## β1-Cu3Al (Fm-3m)
DFT (r2SCAN) results
V/N: 12.1 Å3/atom

## NaCl-type SnAs
DFT (PBE) results
V/N: 24.9 Å3/atom

## B3 AlAs
DFT (PBE) results
V/N: 23.6 Å3/atom
experimental value: volume 22.67 Å³/atom (diffraction)

## TiGeSb (P4/nmm)
DFT (PBEsol) results
V/N: 18.3 Å3/atom
experimental value: volume 18.76 Å³/atom (295 K, diffraction)

## Al3InP4 (P-43m)
PET-OMat-S (machine-learned potential) results
V/N: 22.1 Å3/atom

## wurtzite AlN (P63mc)
DFT (PBE) results
V/N: 10.6 Å3/atom
experimental value: volume 10.43 Å³/atom (diffraction)

## B2 RhGa (Pm-3m)
DFT (PBEsol) results
V/N: 13.4 Å3/atom
experimental value: volume 13.55 Å³/atom (diffraction)

## InAuAgSn (P3m1)
PET-MAD-S 1.6 (machine-learned potential) results
V/N: 22.9 Å3/atom

## AgAu (P4/mmm)
DFT (PBE) results
V/N: 17.7 Å3/atom

## LiPt2 (Fd-3m)
PET-OMat-S (machine-learned potential) results
V/N: 17.1 Å3/atom
experimental value: volume 18.29 Å³/atom (diffraction)

## CaCN2 (R-3m), uniaxial strain ε = +4.5% along [0001]
DFT (PBEsol) results
V/N: 14.4 Å3/atom
experimental value: unstrained CaCN2 (R-3m): volume 14.54 Å³/atom (diffraction)

## cubic ZnS
DFT (PBE) results
V/N: 20.2 Å3/atom
experimental value: volume 19.78 Å³/atom (diffraction)

## NaNCSe (R3m)
RPBE results
V/N: 25.5 Å3/atom

## Rb2O6IBr (R3m)
DFT (PBEsol) results
V/N: 17.9 Å3/atom

## Ta2TiCN2 (P-6m2)
PET-MAD-S 1.6 (machine-learned potential) results
V/N: 10.6 Å3/atom

## HfNbN2 (P-6m2)
DFT (r2SCAN) results
V/N: 11.3 Å3/atom

## merenskyite (PdTe2), (0001) biaxial strain, ε = -1.2%
DFT (PBEsol) results
V/N: 23.7 Å3/atom
experimental value: unstrained PdTe2 (P-3m1): volume 23.90 Å³/atom (113 K, diffraction)

## Heusler ScPd2Ga
DFT (PBEsol) results
V/N: 15.6 Å3/atom
experimental value: volume 15.97 Å³/atom (diffraction)

## WSi (Pm-3m)
DFT (PBEsol) results
V/N: 14.0 Å3/atom

## Mg2Si (Fm-3m), -0.75% uniaxial strain along [110]
DFT (PBE) results
V/N: 21.3 Å3/atom
experimental value: unstrained Mg2Si (Fm-3m): volume 21.34 Å³/atom (diffraction)

## MgZnTe2 (P63mc)
LDA+U results
V/N: 29.7 Å3/atom

## SrHgO2 (R-3m)
DFT (LDA) results
V/N: 18.7 Å3/atom
experimental value: SrHgO2 (P3221): volume 20.14 Å³/atom (diffraction)

## BaGe (Cmcm)
DFT (PBEsol) results
V/N: 31.6 Å3/atom
experimental value: volume 32.45 Å³/atom (diffraction)

## Cu (Fm-3m), under 1.5 GPa
DFT (r2SCAN) results
V/N: 11.3 Å3/atom
experimental value: Cu (Fm-3m) at ambient pressure: volume 11.81 Å³/atom (diffraction)